formula & symmetry & case & theory & result & observed \\
\hline
RbSn2IF4 & C2/m, no. 12 & - & DFT-HSE06 & calculated E_g (direct) 3.60 eV; theoretical density 4.37 g/cm^3; decomposition energy ΔE_d (compound minus competing phases) 22 meV atom⁻¹ & - \\
HgPtSe3 & C2/m & - & DFT-HSE06 & calculated E_g (direct) 1.47 eV & - \\
AgSbSBr2 & Cmcm, no. 63 & - & DFT-HSE06 & calculated E_g (direct) 1.17 eV & - \\
LiCaAlF6 & P312, no. 149 & - & DFT-HSE06 & calculated E_g (direct) 10.21 eV; theoretical density 2.96 g/cm^3; decomposition energy ΔE_d (compound minus competing phases) -20 meV atom⁻¹ & LiCaAlF6 (Li2ZrF6 type, P-31c): band gap 12.65 eV; LiCaAlF6 (colquiriite, P-31c): density 2.95 g/cm³ (calculated from X-ray cell) \\
KYPtSn & F-43m, no. 216 & - & DFT-HSE06 & calculated E_g (direct) 0.50 eV & - \\
Rb2NbClF6 & Fmm2, no. 42 & - & HSE06+D3 & calculated E_g (direct) 5.11 eV; theoretical density 3.05 g/cm^3 & - \\
Na3AlP2 & Ibam & - & DFT-HSE06 & calculated E_g (direct) 2.36 eV & - \\
Sr2CuSi2O7 & P-421m, no. 113 & - & DFT-r2SCAN & calculated E_g (direct) 1.41 eV & - \\
Al2GeO5 & C2/c, no. 15 & - & DFT-HSE06 & calculated E_g (direct) 6.20 eV & - \\
KAs2Te & Pnma, no. 62 & non-spin-polarized & r²SCAN+rVV10 & calculated E_g (direct) 1.08 eV & - \\
NaAuC2 & P4/mmm, no. 123 & - & DFT-HSE06 & calculated E_g (direct) 2.07 eV & - \\
AgBiP2Se6 & R3, no. 146 & - & DFT-HSE06 & calculated E_g (direct) 2.29 eV & AgBiP2Se6 (R-3): smallest direct gap 1.67 eV (20 K, micro-thermoreflectance) \\